Calculated properties

At the TASK level, SnGe (Pmm2) shows a theoretical band gap of 0.00 eV.

At the HSE06+D3(BJ) level, ZrSn2S2Se4 (P3m1) (+2.4% [0001] uniaxial strain, lateral dimensions fixed) shows a theoretical band gap of 1.09 eV.

According to SCAN, YAgAs (P-6m2) has a theoretical band gap of 0.00 eV.

At the r²SCAN level, PbNi2Sn2O7 (I4/mmm) (on the lattice of BaNi2Sn2O7) shows a theoretical band gap of 1.31 eV.

According to GAM, ZnSe (zinc selenide) (+3% [111] uniaxial strain) has a theoretical band gap of 1.03 eV. In the lab, unstrained ZnSe (F-43m) shows a band gap of 2.8 eV (bulk).

At the PBE0 level, ScAlN2 (scandium aluminum nitride) (I41/amd) ((001) plane strained biaxially by +0.75%) shows a theoretical band gap of 2.82 eV.

At the HSE level, CrB4 (chromium boride) (Immm) (+1.6% equibiaxial strain in (001), other strain components zero) shows a theoretical band gap of 0.00 eV.

According to DD-RSH-CAM, GaAl3N4 (gallium aluminum nitride) (C2/m) (pressurized to 4 GPa) has a theoretical band gap of 5.52 eV. As measured, GaAl3N4 (alloy, P63mc) has a band gap of 5.2 eV (film, doped, 295 K, photoluminescence).

According to PBEsol+DMFT, intermetallic Fe4CoGa (P4/mmm) has a theoretical band gap of 0.00 eV.

According to HSE, Ge2SnTe3S (Cm) has a theoretical band gap of 0.00 eV.

At the HISS level, Sr2LaNbO6 (strontium lanthanum niobium oxide) (C2/m) (lattice parameters set to Ba2LaNbO6 values) shows a theoretical band gap of 5.30 eV.

According to OFR2, intermetallic Pt3Ag2Cu (P-3m1) (-1% [11-20] uniaxial strain) has a theoretical band gap of 0.00 eV.

At the GW (G₀W₀@HSE06) level, Sc3InN4 (scandium indium nitride) (Pm-3m) (pressurized to 6 GPa) shows a theoretical band gap of 1.19 eV.

At the M05-2X level, NaAgF6 (sodium silver fluoride) (R-3) (+2% [1-100] uniaxial strain, lateral dimensions fixed) shows a theoretical band gap of 7.28 eV.

According to DFT-LDA, ZrHf2S2Se4 (C2/m) has a theoretical band gap of 0.39 eV.

At the HSE12 level, Sr2LaTaO6 (strontium lanthanum tantalum oxide) (C2/m) shows a theoretical band gap of 5.59 eV.

According to HSE12s, ScCdAlO4 (scandium cadmium aluminum oxide) (R3m) (lattice parameters set to ScZnAlO4 values) has a theoretical band gap of 4.44 eV.

At the r²SCAN level, intermetallic Co4NiPtGa6 (I4/mmm) (pressurized to 10 GPa) shows a theoretical band gap of 0.00 eV.

At the r2SCAN+D3(BJ) level, Cr2S3Se (P3m1) shows a theoretical band gap of 0.23 eV.

According to HISS+SOC, Ru2GeSb (Pmc21) has a theoretical band gap of 0.00 eV.

At the HISS+SOC level, InTaSe4 (indium tantalum selenide) (P2/c) (-1% [100] uniaxial strain) (remark: doubtful) shows a theoretical band gap of 0.38 eV.

At the optB86b-vdW level, Fe2Ga2S5 (P-3m1) (+2.4% uniaxial strain along [11-20], other dimensions held) (remark: not the ground state) shows a theoretical band gap of 0.00 eV.

According to HSE03, MgZnSe2 (magnesium zinc selenide) (P-4m2) (pressurized to 6 GPa) has a theoretical band gap of 3.05 eV.

At the vdW-DF-cx level, cubic Laves phase CaRh2 shows a theoretical band gap of 0.00 eV. Experimentally, it has a band gap of 0 eV (a metal, no gap).

At the N12-SX level, Pb2Hg2Se3Te (P3m1) shows a theoretical band gap of 0.64 eV.

At the HSE level, Zn4Pb2Se4TeS (Cm) shows a theoretical band gap of 2.00 eV.

According to rVV10, InGaTe3 (indium gallium telluride) (Cmc21) (remark: doubtful: the gap is so narrow that the bands may be crossed or inverted) has a theoretical band gap of 0.04 eV.

At the r²SCAN level, MgPb2SSe2 (Cmc21) (on the lattice of MgHg2SSe2) shows a theoretical band gap of 0.34 eV.

At the GGA-PBEsol level, Ag2ZnPbTe4 (silver zinc lead telluride) (I-42m) (pressurized to 4 GPa) shows a theoretical band gap of 0.00 eV.

According to PBEsol+DMFT, TiFeCoSi (titanium iron cobalt silicide) (F-43m) (+1.5% equibiaxial strain in (001), other strain components zero) has a theoretical band gap of 0.00 eV.

At the HSE level, BeCdSe2 (beryllium cadmium selenide) (Cm) (pressurized to 1 GPa) shows a theoretical band gap of 2.52 eV.

According to HSE, Rb2SrCd2S4 (C2/m) (+2% biaxial strain in the (001) plane) has a theoretical band gap of 2.65 eV.